Computed values

According to MACE-MPA-0 (machine-learned potential), ScTi3N4 in P63/mmc has a formation enthalpy of -1.8 eV per atom.
At the GGA-PBEsol level, MnNiTe (manganese nickel telluride) in R3m, rhombohedral (keeping the MnPdTe lattice) shows a largest local magnetic moment (spin contribution) of 4.041 μ_B.
According to r²SCAN+SOC, Sr4Hg3Ga in Pmm2 has a formation enthalpy of -0.6 eV per atom.
At the HSE level, ErAgTe2 in P-421m shows a total magnetic moment per atom of 0.8 μ_B/atom.
According to GGA-PBEsol, TaIr3Al2 in P4/mmm (at 20 GPa) has a volume per atom of 13 Å3/atom.
According to PET-OMat-S (machine-learned potential), Sr3Pb3N2Bi2 in P-3m1 (at 3 GPa) has a volume per atom of 27 Å3/atom.
At the PBEsol+D3(BJ) level, AgNCO in P2_1/m, monoclinic (at 4.5 GPa) shows a volume per atom of 12 Å3/atom. Measurements on AgNCO (P21/m) at ambient pressure find a volume of 14.89 Å³/atom (diffraction).
At the GGA-PBEsol level, SnSi3O8 in C2 (+4.5% biaxial strain in the (001) plane, other dimensions held) shows an average in-plane stress (σ_xx + σ_yy)/2 (tensile > 0) of 1.458 GPa.